r2SCAN run on Ba2Y2O5 (C2/m), -4.5% uniaxial strain along [100] finished: volume = 17.0 Å3/atom
r2SCAN run on Al2Se3 (Cc, monoclinic) finished: volume = 25.3 Å3/atom; vs lab value: volume = 24.63 Å³/atom (diffraction)
PET-OMat-S (machine-learned potential) run on YAg2Zn2 (I4/mmm), -2.4% biaxial strain in the (110) plane finished: volume = 19.2 Å3/atom
HISS run on Na3TaS4 (I-42m, tetragonal) finished: volume = 28.2 Å3/atom
r2SCAN run on La3Y3InGa2Ge3 (C2), +1.5% biaxial strain in the (001) plane finished: volume = 26.8 Å3/atom
AM05 run on Mg2Rh (P-3m1, trigonal) finished: volume = 16.3 Å3/atom
PET-MAD-S 1.6 (machine-learned potential) run on In2GaAlSe4 (C2, monoclinic) finished: volume = 28.1 Å3/atom
r2SCAN run on ScCo2In (Cmmm, orthorhombic) finished: volume = 14.6 Å3/atom
PET-OMAD-S (machine-learned potential) run on In3YSb2Te6 (Cm, monoclinic) finished: volume = 32.2 Å3/atom
LDA run on CaZn2O3 (Immm, orthorhombic) finished: volume = 11.0 Å3/atom
HSE06+D3(BJ) run on Sb3AsS2Se4 (Cm, monoclinic) finished: volume = 23.7 Å3/atom
HSE06 run on SrPtZnSi2 (F222, orthorhombic) finished: volume = 18.4 Å3/atom
TM run on Cs2LiAlF6 (P-3m1, trigonal) finished: volume = 15.9 Å3/atom
rev-vdW-DF2 run on AlSbSiS (P3m1, trigonal) finished: volume = 25.6 Å3/atom
CHGNet 0.3.0 (machine-learned potential) run on K2BaMoWO8 (R3m, rhombohedral) finished: volume = 18.5 Å3/atom
SOGGA run on Mg2ZnBe3As3H3 (R3, rhombohedral) finished: volume = 12.5 Å3/atom
HSE12 run on SrCuO2 (Cmmm, orthorhombic) finished: volume = 13.1 Å3/atom
PBEsol run on Cs2VI3F (Immm, orthorhombic) finished: volume = 34.9 Å3/atom
HISS run on AlB2 (P6/mmm) finished: volume = 8.3 Å3/atom
r2SCAN run on LaTaSbO (P4/nmm, tetragonal) finished: volume = 21.5 Å3/atom
PBEsol run on BaScTe2F (P4/mmm, tetragonal) finished: volume = 27.3 Å3/atom
PBEsol run on Cs2GaScO4 (P2/m, monoclinic) finished: volume = 15.1 Å3/atom
PBEsol run on AgPbTeF (P4/nmm, tetragonal) finished: volume = 21.8 Å3/atom
r2SCAN run on LaCoAl5 (P4/mmm, tetragonal) finished: volume = 18.5 Å3/atom
PBEsol run on Sn3PbSi2 (Imm2), +2.4% biaxial strain in the (100) plane finished: volume = 31.2 Å3/atom
r2SCAN run on Ta5Hg (P4/mmm, tetragonal) finished: volume = 18.5 Å3/atom
r2SCAN run on Fr2CsK3Br6 (C2/m, monoclinic) finished: volume = 43.0 Å3/atom
r2SCAN run on Cd4MgTe5 (I-4m2) finished: volume = 35.0 Å3/atom
AM05 run on antiperovskite Co4N, +3% biaxial strain in the (111) plane finished: volume = 10.1 Å3/atom
r2SCAN run on Li2CaSiS4 (I-42m, tetragonal) finished: volume = 19.3 Å3/atom
HSE06 run on ZrB (Cmcm, orthorhombic) finished: volume = 13.4 Å3/atom
PET-OMAD-S (machine-learned potential) run on Y2CS (R3m, rhombohedral) finished: volume = 18.5 Å3/atom